Simulation summary

r2SCAN meta-GGA gives W2TiC3 (I4/mmm) an atomic volume of 10.3 Å3/atom.
DFT (PBEsol) gives Na2AcLuTe4 (P2/m) an atomic volume of 32.8 Å3/atom.
MACE-MPA-0 (machine-learned potential) predicts that Nb2MoPt (P4/mmm) has an atomic volume of 16.8 Å3/atom.
rMS-RPBEl gives PdNiCuIn (I-4m2) an atomic volume of 14.2 Å3/atom.
DFT (PBEsol) predicts that ZrIrCu (Cmcm) has an atomic volume of 16.0 Å3/atom.
r2SCAN meta-GGA gives In6GaP7 (R3m) an atomic volume of 25.0 Å3/atom.
HSE06 hybrid DFT predicts that cubic TiAl3 (ε_biax = +0.5% in the (001) plane) has an atomic volume of 15.6 Å3/atom.
rigid-ion Morse (force field) gives BaCu2O2 (I41/amd) (at 6 GPa) (remark: doubtful: it relaxed to a cell whose proportions differ from the given one's by over 8%) an atomic volume of 14.6 Å3/atom. In experiments on BaCu2O2 (I41/amd) at ambient pressure, the volume is 16.48 Å³/atom (diffraction).
SOGGA11 gives NbAs (I41md) (ε_biax = -1.2% in the (100) plane) an atomic volume of 17.5 Å3/atom. Experiment gives unstrained NbAs (I41md) a volume of 17.39 Å³/atom (diffraction).
HSE06 hybrid DFT gives Mg2RhAl2In (C2/m) an atomic volume of 18.1 Å3/atom.
PET-MAD-S 1.6 (machine-learned potential) predicts that CaSbO2Cl (P21/m) (ε_biax = -2% in the (001) plane) has an atomic volume of 18.7 Å3/atom.
r2SCAN meta-GGA predicts that LiVSeS2 (Cm) has an atomic volume of 23.4 Å3/atom.